{"formula": "AlNiSrGe₂", "sg": "I4mm, No. 107", "xc": "AM05", "electronic DOS in a window of about ±0.2 eV centered on the Fermi energy [states/eV per atom]": 0.327}
{"formula": "Sn₂Hf₂Te₃S₅", "sg": "P1, No. 1", "xc": "PET-OMat-S (machine-learned potential)", "remark": "doubtful: it includes the strain energy of another functional's geometry", "enthalpy of formation [eV per atom]": -0.74}
{"formula": "infinite-layer NiLaO₂", "case": "-2.4% (001) biaxial strain, out-of-plane dimension fixed", "xc": "r2SCAN", "electronic DOS in a window of about ±0.2 eV centered on the Fermi energy [states/eV per atom]": 0.130, "spin polarization near the Fermi level [%]": 50.60, "maximum site-projected spin moment [Bohr magnetons]": 0.874}
{"formula": "SnTiO₄", "sg": "Cmmm, No. 65", "case": "at the lattice parameters of HfSnO₄", "xc": "r2SCAN", "mean nearest-neighbour distance [Å]": 2.045, "mean distance d_avg of the 6 nearest atoms from the Ti site [Å]": 2.032}
{"formula": "AlGaN₂", "sg": "R3m, No. 160", "xc": "PBEsol on HSE06 bands+SOC", "electron mobility averaged over all directions at room temperature [cm² V⁻¹ s⁻¹]": 1404, "in-plane (basal) electron mobility at room temperature [cm² V⁻¹ s⁻¹]": 1395, "electron mobility along the c axis at room temperature [cm² V⁻¹ s⁻¹]": 1422, "μp at room temperature (isotropic average) [cm² V⁻¹ s⁻¹]": 65.06, "μh (⊥ c, 300 K) [cm² V⁻¹ s⁻¹]": 89.17, "c-axis hole mobility at room temperature [cm² V⁻¹ s⁻¹]": 16.82, "experiment": "Al0.5Ga0.5N (alloy, P63mc): electron mobility = 74 cm²/(V s) (film, 4.4e+18 carriers per cm³, n-type, Si-In co-doped), electron mobility = 33.6 cm²/(V s) (film, doped, 1.4e+18 carriers per cm³, 295 K, Hall mobility, van der Pauw Hall effect); Al0.5Ga0.5N (alloy, wurtzite, P63mc): hole mobility = 2.7 cm²/(V s) (film, 2.2e+17 carriers per cm³, p-type, Mg-doped, on AlN/sapphire template)"}
{"formula": "Cs2SrRuO6", "sg": "Fm-3m", "xc": "PET-OMat-S (machine-learned potential)", "bulk modulus B [GPa]": 69}
{"formula": "TaScY", "sg": "I4mm, No. 107", "xc": "optB88-vdW", "V/N [A^3/atom]": 23.6}
{"formula": "SnZn3Se2Te2", "sg": "Amm2", "xc": "PET-OMAD-S (machine-learned potential)", "Voigt–Reuss–Hill shear modulus [GPa]": 21.13, "VRH Young's modulus [GPa]": 54.92, "νH": 0.300, "polycrystalline longitudinal elastic wave velocity vl [km s⁻¹]": 3.610, "isotropic aggregate VS [km s⁻¹]": 1.931, "Debye temperature derived from elastic moduli [K]": 214.9}
{"formula": "AlGa₄TlSb₆", "sg": "P3m1, No. 156", "xc": "rev-vdW-DF2", "enthalpy of formation [eV per atom]": -0.06}
{"formula": "NbHf₃C₄", "sg": "Pm3̄m, No. 221", "xc": "HSE06", "softest optical mode frequency at q = 0 (negative if unstable) [cm^-1]": 162.8}
{"formula": "Mg₂Cd₂S₃Se", "sg": "Pmm2, No. 25", "case": "pressurized to 2 GPa", "xc": "r2SCAN", "longest Se bond length in the first coordination shell [Å]": 2.608, "relative volume variation [%]": -3.198}
{"formula": "Al₂PAs", "sg": "P4̄m2, No. 115", "xc": "PBEsol on HSE06 bands+SOC", "electron mobility averaged over all directions at room temperature [cm² V⁻¹ s⁻¹]": 674.7, "in-plane (basal) electron mobility at room temperature [cm² V⁻¹ s⁻¹]": 564.0, "electron mobility along the c axis at room temperature [cm² V⁻¹ s⁻¹]": 896.1, "μp at room temperature (isotropic average) [cm² V⁻¹ s⁻¹]": 159.0, "μh (⊥ c, 300 K) [cm² V⁻¹ s⁻¹]": 165.9}
{"formula": "AlTi₂TaB₈", "sg": "P6/mmm, No. 191", "xc": "HISS+SOC", "calculated VBM–CBM gap [eV]": 0.00}
{"formula": "AuCa₂Si", "sg": "Fm3̄m, No. 225", "xc": "r2SCAN", "V/N [A^3/atom]": 23.3}
{"formula": "lead(II,IV) oxide", "sg": "Pbam, No. 55", "case": "ε_biax = -0.75% in the (100) plane", "xc": "r2SCAN", "remark": "without LO-TO splitting", "highest-frequency Γ mode without LO–TO splitting [cm^-1]": 521, "experiment": "unstrained Pb3O4 (minium, P42/mbc): highest zone-centre phonon = 548 cm⁻¹ (powder, 295 K, micro-Raman)"}
{"formula": "BiCr₂AgF₈", "sg": "I422, No. 97", "xc": "r2SCAN", "softest optical mode frequency at q = 0 (negative if unstable) [cm^-1]": 62.84}